Computed values

We ran r²SCAN on SSeTe2Zn4 (Pmm2, No. 25) and found that its DOS within ~0.2 eV of EF is 0.196 states/eV per atom. We ran LDA on Cd2Mg2O5SZn2 (C2, No. 5) and found that its theoretical electronic band gap is 0.53 eV. We ran PET-OMAD-S (machine-learned potential) on As4Cd4CsK2Rb (C2/m, No. 12) and found that its arithmetic mean of the Voigt and Reuss shear moduli is 17.48 GPa, its VRH Young's modulus is 43.33 GPa, its maximum phonon frequency at Γ (simulation cell) is 199.6 1/cm, its formation energy referenced to the P-3m1 phases of RbKCd2As2 and CsKCd2As2 is 1.805 meV atom⁻¹, its ν (Hill average) is 0.239 and its longitudinal sound speed in the polycrystalline material is 3.314 km s⁻¹. We ran mTASK on ordered Zn0.5Cd0.5At2 (I-4, No. 82) (superlattice period 1 + 1) and found that its hole conductivity effective mass (directional harmonic mean) is 0.726 m_e. We ran r²SCAN on Sb3Al2PAs4 (R3m) and found that its density is 4.233 g/cc, its average nearest-neighbor distance is 2.553 Å, its lattice parameter a is 3.944 Å, its cell length c is 65.51 Å and its ⟨d⟩ from the Sb site to its 4 NNs is 2.924 Å. We ran r²SCAN on ordered In0.5Al0.5P (R3m, No. 160) (under biaxial strain of +2% in the (11-20) plane) and found that its energy difference ΔE with respect to the unstrained lattice is 9.036 meV atom⁻¹ and its average of the two in-plane principal stresses (tension taken as positive) is 3.084 GPa. When silicon(IV) oxide (P6322, No. 182) is calculated with TPSSh, the volume per atom is 16.3 Å^3/atom. When SiO2 (P3221) is measured, the volume is 12.56 Å³/atom (diffraction). We ran r²SCAN on Nb7Ta2 (C2/m, No. 12) (+2% equibiaxial strain in (100), other strain components zero) and found that its DOS within ~0.2 eV of EF is 1.456 states/eV per atom, its energy difference ΔE with respect to the unstrained lattice is 16.55 meV atom⁻¹ and its average of the two in-plane principal stresses (tension taken as positive) is 7.015 GPa. We ran HSE on Zn4OTe3 (P-43m) (+3% biaxial strain in the (001) plane) and found that its volume per atom is 24.3 Å^3/atom. We ran r²SCAN on ordered Sn0.5Ge0.25Si0.25 (P3m1, No. 156) (under biaxial strain of -0.75% in the (11-20) plane) and found that its DOS within ~0.2 eV of EF is 0.204 states/eV per atom, its Fermi-surface average of vF is 4.386 10⁵ m/s, its energy difference ΔE with respect to the unstrained lattice is 1.057 meV atom⁻¹ and its average of the two in-plane principal stresses (tension taken as positive) is -0.771 GPa. We ran r²SCAN on zinc-blende SnC (F-43m) and found that its theoretical electronic band gap is 0.97 eV. We ran r²SCAN on OSc2Zn (R3m, No. 160) and found that its bulk resistivity × MFP, basal plane is 12.13 10⁻¹⁶ Ω m² and its bulk resistivity × MFP, c direction is 24.28 10⁻¹⁶ Ω m². When Bi2Ga4SeSn (I-42m, No. 121) (at the lattice parameters of Ga4SnSb2Se) is calculated with r²SCAN, the wavenumber of the lowest-lying optical phonon at the Brillouin zone centre (negative if imaginary) is 38.28 1/cm. We ran HISS on scandium monogermanide (Cmcm, No. 63) (sheared by +1.5% between the [001] and [100] axes) and found that its DOS within ~0.2 eV of EF is 0.363 states/eV per atom, its Fermi-surface average of vF is 6.250 10⁵ m/s, its energy difference ΔE with respect to the unstrained lattice is 1.463 meV atom⁻¹ and its shear stress τ is 1.657 GPa. We ran LDA on AsBa4Cl5 (Immm, No. 71) (remark: doubtful: it includes the strain energy of another functional's geometry) and found that its formation energy from the elements is -2.34 eV atom⁻¹. When CoMnZn4 (P4/mmm, No. 123) (uniaxial strain ∥ [100]: -3%, transverse dimensions constant) is calculated with GGA-PBEsol, the total magnetic moment per atom is 0.41 μB per atom. When I6SnSr2 (C2/m, No. 12) (under biaxial strain of +1.5% in the (001) plane) is calculated with r2SCAN+D3(BJ), the energy difference ΔE with respect to the unstrained lattice is 1.335 meV atom⁻¹ and the average of the two in-plane principal stresses (tension taken as positive) is 0.316 GPa. When InAl5Sb6 (P3m1) is calculated with r²SCAN, the density is 4.468 g/cc, the average nearest-neighbor distance is 2.690 Å, the lattice parameter a is 4.396 Å, the cell length c is 21.77 Å and the mean first-shell distance ⟨R⟩ for the Sb site is 2.697 Å. We ran r2SCAN+rVV10 on AlO6ScY2 (R-3, No. 148) and found that its hole conductivity effective mass (directional harmonic mean) is 0.980 m_e. We ran r²SCAN on AsBrSr2 (R-3m, No. 166) (under biaxial strain of +2.4% in the (0001) plane) and found that its lattice parameter a is 4.662 Å, its cell length c is 21.77 Å, its density is 4.014 g/cc, its average nearest-neighbor distance is 3.178 Å, its minimum distance from Sr to its nearest neighbors is 3.102 Å and its longest Sr–neighbour distance in the first coordination sphere is 3.405 Å. We ran GGA-PBEsol on PrOF (P4/nmm) and found that its wavenumber of the lowest-lying optical phonon at the Brillouin zone centre (negative if imaginary) is 95.10 1/cm. When LaLiS2 (I41/amd, No. 141) is calculated with GGA-PBEsol, the B0 is 47 GPa. When FePb2 (Fmmm, No. 69) is calculated with SevenNet-l3i5 (machine-learned potential), the maximum phonon frequency at Γ (simulation cell) is 123.7 1/cm. We ran PET-OMAD-S (machine-learned potential) on BaNiSn3 (I4mm) (-1% biaxial strain in the (001) plane) (remark: without LO-TO splitting) and found that its highest-frequency Γ mode without LO–TO splitting is 205 1/cm. When Na5PS (P4/mmm, No. 123) is calculated with DD-RSH-CAM, the theoretical smallest valence-to-conduction band gap at the same k-point is 1.694 eV. When F6FrPt (R-3m, No. 166) is calculated with r²SCAN, the theoretical electronic band gap is 0.00 eV. When AgCuSc (I4mm, No. 107) is calculated with r²SCAN, the DOS within ~0.2 eV of EF is 0.362 states/eV per atom, the Fermi-surface average of vF is 5.368 10⁵ m/s, the direction-averaged Drude plasma frequency is 4.525 eV, the bare in-plane plasma frequency ωp,ab is 4.728 eV, the Drude plasma frequency for light polarized along c is 4.090 eV and the orientation-averaged ρλ product is 15.28 10⁻¹⁶ Ω m². When tetragonal yttrium orthoniobate (I41/a, No. 88) is calculated with HSE, the theoretical electronic band gap is 5.45 eV. When YNbO4 (C2/c) is measured, the band gap is 4.1 eV. We ran r²SCAN on ZnHg3Te4 (R3m) and found that its formation energy from the elements is -0.27 eV atom⁻¹. When COTa2 (P3m1, No. 156) (at the lattice parameters of Ta2CN) is calculated with r2SCAN+D3(BJ), the theoretical electronic band gap is 0.00 eV. When MgRhSc2 (P4mm, No. 99) (under an applied pressure of 6 GPa) is calculated with r²SCAN, the theoretical electronic band gap is 0.00 eV. We ran GGA-PBEsol on P4Sn3 (P-43m, No. 215) and found that its volume per atom is 24.2 Å^3/atom.